Calculated properties

| Crystal | Symmetry | System | experimental value | Method | Remark | Result |
|---|---|---|---|---|---|---|
| copper aluminum chromium sulfide CuAlCr4S8 | F-43m, cubic | (001)-plane biaxial strain: +1.5% | unstrained CuAlCr4S8 (F-43m): ordered moment 2.2 μB (for Cr, 2 K, powder neutron diffraction) | GGA-PBEsol | - | largest spin moment on one atom 3.064 μB |
| ordered In0.75Ga0.25Te | - | 2D slab | - | r2SCAN+D3(BJ) | - | ionization potential 5.66 eV |
| CrCS | Pmn21 | +1.6% biaxial strain in the (001) plane, other dimensions held | - | GGA-PBEsol | - | density of states within about 0.2 eV of the Fermi level 0.672 states/eV per atom; energy relative to the unstrained cell 5.504 meV/atom; mean in-plane stress, positive in tension 4.706 GPa |
| NaCl-type scandium antimonide | - | - | - | RPBE | - | density of states within about 0.2 eV of the Fermi level 0.180 states/eV per atom; mean Fermi velocity 6.338 10⁵ m/s; shear modulus (Hill average) 33.63 GPa; Young's modulus (Hill average) 85.31 GPa; elastic constant C11 137.9 GPa; elastic constant C12 23.02 GPa |
| B1 yttrium arsenide | - | - | - | optB86b-vdW | - | density of states within about 0.2 eV of the Fermi level 0.113 states/eV per atom; shear modulus (Hill average) 54.02 GPa; Young's modulus (Hill average) 132.5 GPa; elastic constant C11 196.5 GPa; elastic constant C12 22.94 GPa; elastic constant C44 38.95 GPa |
| Zr2RhGa intermetallic | Pmmm, orthorhombic | - | - | WC | - | density of states within about 0.2 eV of the Fermi level 0.891 states/eV per atom; mean Fermi velocity 3.632 10⁵ m/s |
| SnGe7Se5Te3 | Pm, monoclinic | - | - | rev-vdW-DF2 | - | mean electron effective mass 0.26 electron masses |
| rubidium sodium selenide RbNaSe | F-43m, cubic | - | - | MACE-MPA-0 (machine-learned potential) | - | volume 36.8 Å³ per atom |
| GaAlSb2 | P3m1 | - | - | revTPSS | - | theoretical band gap 0.43 eV |
| lanthanum niobium selenide LaNbSe4 | P-4m2, tetragonal | at 4.5 GPa | - | GGA-PBE | - | theoretical band gap 0.00 eV |
| Sn3Ge4Se4Te3 | R3m, rhombohedral | - | - | GGA-PBEsol | - | volume 25.6 Å³ per atom |
| wurtzite AlN | P63mc | - | volume 10.43 Å³/atom (diffraction) | r2SCAN+rVV10 | - | volume 10.4 Å³ per atom |
| GeSi3C3Sn | R3m, rhombohedral | +1% axial strain in the [1-100] direction | - | PET-OMAD-S (machine-learned potential) | - | volume 14.0 Å³ per atom |
| MoSeTe | P3m1, trigonal | - | - | PBE+D3(BJ) | - | formation energy -0.45 eV per atom |
| marcasite-type RuAs2 | Pnnm | +1.5% uniaxial strain along [010], other dimensions held | - | GGA-PBE | - | theoretical smallest direct gap 0.810 eV |
| lithium copper aluminum oxide Li2CuAl3O6 | C2/m, monoclinic | - | - | GGA-PBE | - | formation energy -2.40 eV per atom |
| VPt2Si3 | Pmc21 | - | - | r²SCAN | - | density of states within about 0.4 eV of the Fermi level 0.327 states/eV per atom |
| InGaAlAs3 | P3m1 | - | - | revPBE | doubtful: it includes the strain energy of another functional's geometry | formation energy -0.35 eV per atom |
| ordered GaP0.75As0.25 | Amm2, orthorhombic | - | - | SevenNet-l3i5 (machine-learned potential) | - | formation energy -0.40 eV per atom |
| barium strontium iridium oxide BaSrIrO4 | I4mm, tetragonal | (001)-plane biaxial strain: +2.4% | - | GGA-PBEsol | - | lattice constant a 4.039 Å; lattice constant c 12.72 Å; density 7.698 g/cm³; mean distance to the nearest neighbour 2.159 Å; shortest distance from O to its first shell of neighbours 2.024 Å; longest distance from O to its first shell of neighbours 2.055 Å |
| face-centered cubic rhodium | - | at 5 GPa | Rh (Fm-3m) at ambient pressure: volume 13.75 Å³/atom (diffraction) | PBE+SOC | - | volume 13.9 Å³ per atom |
| ScPdSn intermetallic | F-43m, cubic | - | - | r²SCAN | - | volume 21.5 Å³ per atom |
| HgGaSSe | R3m, rhombohedral | - | - | r2SCAN+D3(BJ) | - | formation energy -0.22 eV per atom |
| Ru11Rh intermetallic | Amm2, orthorhombic | +2.4% equibiaxial strain in (010), other strain components zero | - | r²SCAN | - | density of states within about 0.4 eV of the Fermi level 0.877 states/eV per atom; mean in-plane stress, positive in tension 17.15 GPa |
| ZrC (zirconium carbide) | Fm-3m, cubic | using the ZrN cell parameters | unstrained ZrC (Fm-3m): shear modulus 166 GPa (polycrystal, 298 K), Young's modulus 400 GPa (ceramic, typical value); unstrained ZrC (cubic, Fm-3m): C44 159.3 GPa (single crystal, 298 K); unstrained ZrC (rock salt (B1), Fm-3m): C11 470 GPa, C12 100 GPa | GGA-PBEsol | - | density of states within about 0.2 eV of the Fermi level 0.143 states/eV per atom; shear modulus (Hill average) 204.0 GPa; Young's modulus (Hill average) 504.9 GPa; elastic constant C11 685.5 GPa; elastic constant C12 137.9 GPa; elastic constant C44 167.3 GPa |
| AlAsO4 | I-4 | +1.6% biaxial strain in the (001) plane | - | GGA-PBEsol | - | strain normal to the (001) plane -1.163 % |
| Sr3SiSe | P3m1, trigonal | at 2 GPa | - | PET-OMat-S (machine-learned potential) | - | volume 32.5 Å³ per atom |
| La2O3 | P-3m1 | +2.4% biaxial strain in the (10-10) plane | - | r2SCAN+D4 | - | energy relative to the unstrained cell 6.639 meV/atom; mean in-plane stress, positive in tension 2.627 GPa |
| ordered Zr0.5Hf0.5O2 | P-4m2, tetragonal | [110] axis strained by +3.6%, remaining dimensions unchanged | - | r2SCAN+rVV10 | - | theoretical band gap 4.38 eV |
| titanium tin selenide TiSnSe4 | Imma, orthorhombic | - | - | DFT-LDA | - | density of states within about 0.4 eV of the Fermi level 0.392 states/eV per atom |
| chalcopyrite BeSnAs2 | I-42d, tetragonal | [110] axis strained by +1%, remaining dimensions unchanged | - | PBE0@PBE | - | theoretical band gap 1.77 eV |
| Sb2RuFeO6 | C2/m | at 5 GPa | - | GGA-PBE | - | longest distance from Fe to its first shell of neighbours 2.008 Å; change in volume -4.109 % |